{"compound": "alpha-BeCl2", "space_group": "Ibam", "system": "+2.4% biaxial strain in the (001) plane", "method": "LDA", "volume [Å³ per atom]": 21.1, "experimental value": "unstrained BeCl2 (Ibam): volume 22.58 Å³/atom (diffraction)"}
{"compound": "GaInO3", "space_group": "#161", "method": "GW (G₀W₀@PBEsol)", "calculated band gap [eV]": 3.13, "experimental value": "GaInO3 (β-Ga2O3 type, C2/m): band gap 3.3 eV (approximate)"}
{"compound": "calcium sulfate", "space_group": "#216", "system": "ε_[001] = +1%, uniaxial", "method": "PBE+D3(BJ)", "remark": "doubtful: differences from other cells or methods may come from unequal k-meshes, smearings or other settings", "lowest optical phonon at the zone centre (negative if imaginary) [cm⁻¹]": -48.41}
{"compound": "R8 germanium", "system": "-0.75% isotropic strain within the (11-20) plane", "method": "PET-OMat-S (machine-learned potential)", "energy relative to the unstrained cell [meV/atom]": 0.814, "mean in-plane stress, positive in tension [GPa]": -0.839}
{"compound": "Pt6GaPb", "space_group": "#123", "system": "+1% isotropic strain within the (100) plane", "method": "WC", "density of states within about 0.2 eV of the Fermi level [states/eV per atom]": 0.512}
{"compound": "SbB5N6", "space_group": "#8", "system": "in the unit cell of AlB5N6", "method": "LDA", "hole mass (harmonic mean over directions) [m_e]": 0.723}
{"compound": "LaNdCuO4", "space_group": "#107", "system": "ε_[110] = -2.4%, uniaxial", "method": "PBE", "remark": "doubtful", "density of states within about 0.2 eV of the Fermi level [states/eV per atom]": 0.482, "spin polarisation near the Fermi level [%]": 82.86, "energy relative to the unstrained cell [meV/atom]": -5.634}
{"compound": "In4Se3S", "space_group": "P3m1", "method": "SevenNet-0+D3(BJ) (machine-learned potential)", "volume [Å³ per atom]": 28.9}
{"compound": "InAlPAs", "space_group": "#160", "method": "SevenNet-l3i5 (machine-learned potential)", "remark": "without LO-TO splitting", "top optical phonon [cm⁻¹]": 358}
{"compound": "SnMoS4", "space_group": "#187", "system": "in the unit cell of TiMoS4", "method": "PBE+D3(BJ)", "mean distance to the nearest neighbour [Å]": 2.458, "mean distance from the Sn site to its 6 nearest neighbours [Å]": 2.504}
{"compound": "MgHgS2", "space_group": "R3m", "system": "-2.4% biaxial strain in the (0001) plane", "method": "PET-OMAD-S (machine-learned potential)", "energy relative to the unstrained cell [meV/atom]": 8.151, "mean in-plane stress, positive in tension [GPa]": -2.270}
{"compound": "diamond (carbon)", "method": "r²SCAN", "lattice constant a [Å]": 3.563, "density [g/cm³]": 3.527, "mean distance to the nearest neighbour [Å]": 1.543, "experimental value": "a = 3.57 Å (diamond, natural diamond), density 3.52 g/cm³ (diamond, natural)"}